Calculations on MgScIrRh intermetallic (space group F-43m) with HSE12s yield a theoretical energy gap of 0.00 eV.
Calculations on aluminum tantalum oxide (AlTaO4) (space group P2/c) with GGA-PBEsol yield a bulk modulus K of 221 GPa.
Calculations on calcium aluminum oxide (Ca2Al2O5) (space group Ima2) with HSE yield a theoretical energy gap of 5.30 eV.
Calculations on ordered Cd0.25Hg0.25Zn0.5Te (space group Cm) ([100] axis strained uniaxially by +2%) with Stillinger-Weber (force field) yield an energy relative to the unstrained structure of 2.200 meV/atom and a σ (uniaxial, tension positive) of 1.174 GPa.
With GAM, we obtain for SnAs2O6F2 (space group P-3m1) (remark: doubtful: it includes the strain energy of another functional's geometry) an enthalpy of formation of -1.42 eV per atom.
Calculations on Sc2CuGa3 intermetallic (space group P3m1) with r²SCAN yield a ρ0λ along c of 91.19 10⁻¹⁶ Ω m².
Calculations on scandium chromium indium sulfide (Sc6Cr2InS3) (space group C2/m) with HSE (remark: not the ground state) yield a V/N of 20.4 Å3/atom.
With GGA-PBEsol, we obtain for ordered ZrPtGa0.5Al0.5 (space group P-6m2) a ρ0λ along c of 4.734 10⁻¹⁶ Ω m².
Calculations on molybdenum arsenide (MoAs) (space group P-6m2) (uniaxial strain ∥ [0001]: -3%, transverse dimensions constant) with HSE yield an average DOS within approximately ±0.2 eV of the Fermi level of 0.348 states/eV per atom and a Fermi-surface average of vF of 6.693 10⁵ m/s.
Calculations on potassium aluminum oxide (KAlO2) (space group Pna2_1) with optPBE-vdW yield a V/N of 14.9 Å3/atom. When KAlO2 (Pbca) is measured, the volume is 14.35 Å³/atom (diffraction).
Calculations on PtPd2 intermetallic (space group P-3m1) ((0001) in-plane biaxial strain of +2%) with HSE (remark: without LO-TO splitting) yield a top zone-centre optical mode of 196 cm-1.
With r²SCAN+D3(BJ)-ATM, we obtain for SiBiTe3 (space group R-3) (remark: without LO-TO splitting) a top zone-centre optical mode of 495 cm-1.